DFT results

Calculations on the yttrium platinum germanide YPtGe2 [Immm] with DFT (r2SCAN) yield a calculated band gap with spin-orbit coupling of 0.00 eV.
With hybrid DFT (HSE06), we obtain for the lanthanum tin carbide La4Sn2C [I4/mmm] a calculated band gap with spin-orbit coupling of 0.00 eV.
Calculations on the potassium plutonium zirconium sulfide K3Pu2ZrS6 [C2/m] with r2SCAN+rVV10 yield a calculated band gap with spin-orbit coupling of 0.00 eV.
Calculations on MnSeTe [F-43m] with DFT (r2SCAN) yield a calculated band gap with spin-orbit coupling of 0.00 eV.
Calculations on the barium iridium nitride BaIrN [P4_2/mmc] with hybrid DFT (HSE06) yield a calculated band gap with spin-orbit coupling of 0.00 eV.
Calculations on Ti2NbSn [Ama2] with DFT (r2SCAN) yield a calculated band gap with spin-orbit coupling of 0.00 eV.
Calculations on the gold silver antimonide Au2AgSb [Pmmm] with hybrid DFT (HSE06) yield a calculated band gap with spin-orbit coupling of 0.00 eV.
With r2SCAN+rVV10, we obtain for Hg3Se2S [Cmc21] a calculated band gap with spin-orbit coupling of 0.00 eV.
With hybrid DFT (HSE06), we obtain for the barium palladium antimonide BaPd2Sb2 [P2_1/m] a calculated band gap with spin-orbit coupling of 0.00 eV.
Calculations on AlSi2Te6 [C2/c] with hybrid DFT (HSE06) yield a calculated band gap with spin-orbit coupling of 0.00 eV.
Calculations on Na3Tl3RuO8 [C2/m] with DFT (r2SCAN) yield a calculated band gap with spin-orbit coupling of 0.00 eV.
Calculations on the Sc-Hf-Fe compound ScHf3Fe8 [R3m] with DFT (r2SCAN) yield a calculated band gap with spin-orbit coupling of 0.00 eV.
With DFT (r2SCAN), we obtain for the Y-Co-Sn compound YCoSn2 [P-1] a calculated band gap with spin-orbit coupling of 0.00 eV.
With hybrid DFT (HSE06), we obtain for the magnesium copper gold antimonide Mg2CuAuSb2 [Pm] a calculated band gap with spin-orbit coupling of 0.00 eV.
Calculations on the sodium radium palladium oxide NaRa3PdO6 [R-3c] with DFT (r2SCAN) yield a calculated band gap with spin-orbit coupling of 0.00 eV.
As measured, LaWN3 (R3c) has a band gap of 1.2 eV (powder). Calculations on LaWN3 (lanthanum tungsten nitride) [P4/mbm] with hybrid DFT (HSE06) yield a calculated band gap with spin-orbit coupling of 0.00 eV.
Calculations on the magnesium zinc antimonide MgZn2Sb2 [P-3m1] with DFT (r2SCAN) yield a calculated band gap with spin-orbit coupling of 0.00 eV.
Calculations on LuOOsP [P4/nmm] with DFT (r2SCAN) yield a calculated band gap with spin-orbit coupling of 0.00 eV.
Calculations on the Pt-Ga-Al compound PtGaAl4 [I4_1/amd] with DFT (r2SCAN) yield a calculated band gap with spin-orbit coupling of 0.00 eV.
With DFT (r2SCAN), we obtain for the Ag-Ga-Sn compound AgGaSn [P4/nmm] a calculated band gap with spin-orbit coupling of 0.00 eV.
With DFT (r2SCAN), we obtain for the chromium tin selenide Cr4SnSe8 [R-3m] a calculated band gap with spin-orbit coupling of 0.00 eV.
Calculations on HgSSeV [R3m] with r2SCAN+rVV10 yield a calculated band gap with spin-orbit coupling of 0.00 eV.
With hybrid DFT (HSE06), we obtain for the copper zinc tungsten oxide Cu3ZnW4O16 [P1] a calculated band gap with spin-orbit coupling of 3.38 eV.
Calculations on the Rh-Pt-Sn compound Rh3PtSn2 [Pmc2_1] with DFT (r2SCAN) yield a calculated band gap with spin-orbit coupling of 0.00 eV.